First-principles data

Compound, Symmetry, Case, Functional, Remark, Result, observed
tetragonal GeO4Sn, P-421m, periodic 2/2 multilayer, rigid-ion Morse (force field), -, bulk modulus B 244 GPa, -
orthorhombic Br2F2KRb, Cmme, periodic 2/2 multilayer, GW (G0W0@r²SCAN), -, calculated electronic band gap 5.48 eV, -
D022 titanium trialuminide, I4/mmm, -, DFT-LDA, doubtful: it includes the strain energy of another functional's geometry, enthalpy of formation -0.42 eV per atom, "formation enthalpy = -148 kJ/mol (at 298 K, by direct reaction calorimetry)"
WMoRu2, P4/mmm, -, GGA-PBEsol, -, enthalpy of formation 0.06 eV per atom, -
monoclinic Ge2Pt2SeTe, P21, periodic 4/4 multilayer, GLLB-SC, doubtful, orientationally averaged effective hole mass (harmonic average) 0.237 m_0, -
cubic dititanium carbide (Ti2C), Fd-3m, -, r²SCAN, -, mean atomic volume 13.4 Å³/atom, -
tetragonal CLaNb2Si2, P4/mmm, -, TPSS, -, density of states within about 0.4 eV of the Fermi energy 0.555 states/eV per atom, -
monoclinic CaMgTaN3 (calcium magnesium tantalum nitride), C2, -, PBE0, -, calculated electronic band gap 3.23 eV, -
monoclinic BrCeI5K2, Cm, -, MACE-MPA-0+D3(BJ) (machine-learned potential), -, enthalpy of formation -1.67 eV per atom, -
rhombohedral As2BiSbSc4, R-3m, periodic 1/1 multilayer, HSE, -, density of states within about 0.4 eV of the Fermi energy 0.148 states/eV per atom, -
orthorhombic CoCuAuNi2 intermetallic, Pmn21, periodic 2/2 multilayer, r²SCAN, -, magnetic moment per atom 0.63 Bohr magnetons per atom, -
orthorhombic NbCrB3 (niobium chromium boride), Amm2, periodic 1/1 multilayer, optPBE-vdW, -, magnetic moment per atom 0.12 Bohr magnetons per atom, -
Ta2WAl, P4/mmm, -, RPA@r²SCAN, -, enthalpy of formation -0.13 eV per atom, -
cubic Ti2FeRh intermetallic, Fm-3m, -, WC, -, "density of states within about 0.4 eV of the Fermi energy 0.980 states/eV per atom; spin polarisation in the vicinity of the Fermi level 18.83 %; maximum spin magnetic moment on a single atom 0.731 μB; E_MCA (positive: easy axis, negative: easy plane) 0.000 meV atom⁻¹; K_MCA (> 0 for an easy axis) 0.000 MJ/m³; atomic orbital magnetic moment (most magnetic element) 0.011 μB", -
monoclinic Mg2ZnAl2 intermetallic, P2/m, -, HSE, doubtful, mean atomic volume 18.7 Å³/atom, -
hexagonal Hf6FeSe2 (hafnium iron selenide), P-62m, -, HSE, -, enthalpy of formation -0.47 eV per atom, -